HSE06 run on NaB3CN2 (Cmcm) finished: computed least direct gap = 1.68 eV, density = 2.01 g/cm³, energy above competing phases = -15 meV/atom
HSE06 run on Li6Zr2O7 (C2/c) finished: computed least direct gap = 5.75 eV, computed band gap with spin-orbit coupling = 5.70 eV
HSE06 run on Ca2SnTe3 (I4/mmm) finished: computed least direct gap = 1.01 eV, computed band gap with spin-orbit coupling = 0.88 eV
HSE06 run on GeSi2P4 (I4/m) finished: computed least direct gap = 1.79 eV
HSE06 run on AgMgAuHfO4 (Pmma) finished: computed least direct gap = 3.07 eV, computed band gap with spin-orbit coupling = 2.49 eV
HSE06 run on BaSrSiO4 (P2_12_12_1) finished: computed least direct gap = 6.62 eV, computed band gap with spin-orbit coupling = 6.62 eV
HSE06 run on K3H(CO3) (R-3c) finished: computed least direct gap = 5.66 eV
HSE06 run on BaSrLaAlO5 (Pnma) finished: computed least direct gap = 4.94 eV, density = 5.70 g/cm³, energy above competing phases = 68 meV/atom
HSE06 run on ScZrRh2SbTe (P-4m2) finished: computed least direct gap = 1.45 eV, computed band gap with spin-orbit coupling = 1.23 eV
HSE06 run on Li4GeSe4 (Pnma) finished: computed least direct gap = 2.74 eV, computed band gap with spin-orbit coupling = 2.47 eV
HSE06 run on MgInAlAs2Te (P6_3mc) finished: computed least direct gap = 1.70 eV, computed band gap with spin-orbit coupling = 1.53 eV
r2SCAN run on AgTa3O8 (Ibam) finished: computed least direct gap = 2.50 eV
HSE06 run on ZnF2 (P21/m) finished: computed least direct gap = 6.37 eV, density = 4.82 g/cm³; vs measured: ZnF2 (P42/mnm): band gap = 7.0 eV; ZnF2 (tetragonal, P42/mnm): density = 4.84 g/cm³
HSE06+D3 run on CuGaO2 (Pna21), no spin finished: computed least direct gap = 1.01 eV, density = 5.93 g/cm³; vs measured: CuGaO2 (R-3m): density = 6.034 g/cm³ (X-ray); CuGaO2 (Pna21): band gap = 1.47 eV (powder, diffuse reflectance absorption edge)
HSE06 run on Sr2InRuO6 (R-3) finished: computed least direct gap = 2.71 eV
HSE06 run on RbAgGeF6 (P6_3mc) finished: computed least direct gap = 5.10 eV, computed band gap with spin-orbit coupling = 5.01 eV, density = 3.47 g/cm³, energy above competing phases = 42 meV/atom